Simulation summary

formula; space group; case; functional; remark; result; expt.
LuGaAl2O6; R3; +1.2% biaxial strain in the (10-10) plane; PBE+D3; -; average electron effective mass 0.35 mₑ; -
trigonal ordered Cd₀.₅Mg₀.₅Se; P3m1, trigonal; -; MACE-MPA-0+D3(BJ) (machine-learned potential); -; ΔEf -0.91 eV atom⁻¹; -
rhombohedral AsSb₇; R3m, rhombohedral; -; GGA-PBE; -; compression modulus 34 GPa; -
monoclinic Mn₃Sn₂V₃; Pm, monoclinic; at 5 GPa; r2SCAN meta-GGA; doubtful; magnetic moment 0.74 Bohr magnetons per atom; -
monoclinic P₂TaV; C2, monoclinic; +1% biaxial strain in the (001) plane; r2SCAN meta-GGA; -; average volume per atom 14.8 A^3/atom; -
WC; Fm-3m; -1.5% biaxial strain in the (110) plane; MACE-MPA-0 (machine-learned potential); -; average volume per atom 10.1 A^3/atom; unstrained WC (P-6m2): volume = 10.38 Å³/atom (diffraction)
hexagonal AlCoGeN; P-6m2, hexagonal; at 1.5 GPa; rev-vdW-DF2; -; average volume per atom 12.9 A^3/atom; -
Ca2TiSbO6; P4/mmm; -; SevenNet-0 (machine-learned potential); -; average volume per atom 13.0 A^3/atom; -
monoclinic AlGa₂InO₆; Cm, monoclinic; -; MACE-MPA-0 (machine-learned potential); -; average volume per atom 11.4 A^3/atom; -
orthorhombic AuCl₃Li₂; Cmcm, orthorhombic; -; GGA-PBEsol; -; direction-averaged hole mass mh (harmonic mean) 1.054 mₑ; -
orthorhombic AuInO; Cmme, orthorhombic; -3% biaxial strain in the (100) plane; GGA-PBEsol; -; average volume per atom 19.4 A^3/atom; -
trigonal CHfNTa; P3m1, trigonal; P3m1 order with 62% unlike pairs; PET-OMAD-S (machine-learned potential); -; relative energy vs. the P3m1 ordering with 25% heteroatomic pairs -3.993 meV per atom; -
A-type Y2O3; P-3m1; -1% biaxial strain in the (10-10) plane; GGA-PBEsol; -; calculated smallest direct gap 4.582 eV; unstrained Y2O3 (Ia-3): band gap = 5.6 eV (approximate value)
orthorhombic Hf₂S₈TiZr; C222, orthorhombic; +3% uniaxial strain along [001]; DFT-LDA; -; average volume per atom 20.8 A^3/atom; -
orthorhombic Al₄BiP₂Sb; Pmm2, orthorhombic; -; GGA-PBE; doubtful: the gap is so narrow that the bands may be inverted; direction-averaged hole mass mh (harmonic mean) 0.331 mₑ; -
rock-salt SrSe; Fm-3m; -; HSE06@PBE; -; calculated band-gap energy 3.17 eV; optical gap = 3.73 eV (NaCl type, 300 K, absorption edge)
orthorhombic hafnium germanate (HfGeO₄); Cmmm, orthorhombic; on the lattice of HfSiO4; SCAN; -; direction-averaged hole mass mh (harmonic mean) 1.645 mₑ; -
monoclinic BCuO₂; P2₁/c, monoclinic; -; HSE06 hybrid DFT; -; calculated smallest direct gap 3.156 eV; -
orthorhombic STO (SrTiO₃); Amm2, orthorhombic; -1% biaxial strain in the (010) plane; GGA-PBEsol; doubtful; "E_strain 2.911 meV per atom; mean in-plane stress σ∥ (positive = tensile) -4.050 GPa"; -
trigonal ordered In₀.₅Ga₀.₅As; P3m1, trigonal; -; PET-OMat-S+D3(BJ) (machine-learned potential); without LO-TO splitting; highest phonon wavenumber at q = 0 (without LO–TO splitting) 242 1/cm; -
TlAlZr2O6; Amm2; -; GGA-PBE; -; calculated smallest direct gap 3.268 eV; -
trigonal MoNbS₂Se₂; P3m1, trigonal; P3m1 order with 20% unlike pairs; GFN1-xTB (tight binding); -; "density of states N(E) averaged over approximately EF ± 0.4 eV 0.547 states/eV per atom; relative energy vs. the P3m1 ordering with 40% heteroatomic pairs -10.36 meV per atom"; -
CSnZr₂ MAX phase; P6₃/mmc, hexagonal; -; GGA-PBEsol; -; average volume per atom 17.7 A^3/atom; -
FeH₂O₂; -; atomically thin sheet; WC; -; WF 1.45 eV; -